compound & space group & case & method & remark & result & experimental value \\
\hline
Ti2CuPd5 & I4/mmm & -3.6% biaxial strain in the (001) plane & HSEsol & - & density of states within about 0.2 eV of the Fermi level 0.272 states/eV per atom; spin polarisation near the Fermi level 78.86 %; largest spin moment on one atom 0.568 μB; energy relative to the unstrained cell 32.43 meV/atom; mean in-plane stress, positive in tension -11.20 GPa & - \\
Th3P4 & R-3m & - & PBEsol & - & volume 24.2 Å³/atom & Th3P4 (I-43d): volume = 22.72 Å³/atom (diffraction) \\
Cu3AgCl4 & I-42m & -0.8% (001) biaxial strain & HSE06 & - & theoretical smallest direct gap 2.179 eV; energy relative to the unstrained cell 0.217 meV/atom; mean in-plane stress, positive in tension -0.202 GPa & - \\
TaWSe3S & Pm & -0.75% (001) biaxial strain & rMS-RPBEl & - & theoretical band gap 0.00 eV & - \\
SrCuAs & P6_3/mmc & - & PBEsol & - & density of states within about 0.2 eV of the Fermi level 0.111 states/eV per atom & - \\
Y2Au2SO3 & Pm & - & HSE06 & - & theoretical band gap 3.11 eV & - \\
GeTe2 & P21/c & - & r2SCAN+D3(BJ) & - & volume 33.4 Å³/atom & - \\
Fr2Li3I5 & C2/m & - & r²SCAN & - & lattice constant a 17.17 Å; lattice constant b 4.736 Å; lattice constant c 11.05 Å; density 4.495 g/cm³; mean distance to the nearest neighbour 3.018 Å; β of the conventional cell 115.1 ° & - \\
HfZrTiSe6 & P312 & - & optB88-vdW & without LO-TO splitting & highest zone-center phonon 248 cm-1 & - \\
KRbIn2As2O & Cm & +2.25% shear strain between [010] and [100] & PET-MAD-S 1.6 (machine-learned potential) & without LO-TO splitting & highest zone-center phonon 583 cm-1 & - \\
NiO & R-3m & -2.25% axial strain along [11-20] at fixed cross-section & PBEsol & - & mean distance to the nearest neighbour 2.037 Å; shortest distance from Ni to its first shell of neighbours 2.037 Å; longest distance from Ni to its first shell of neighbours 2.060 Å & - \\
CuYTe2 & R3m & - & r²SCAN & doubtful & electron effective mass 3.02 m_e & - \\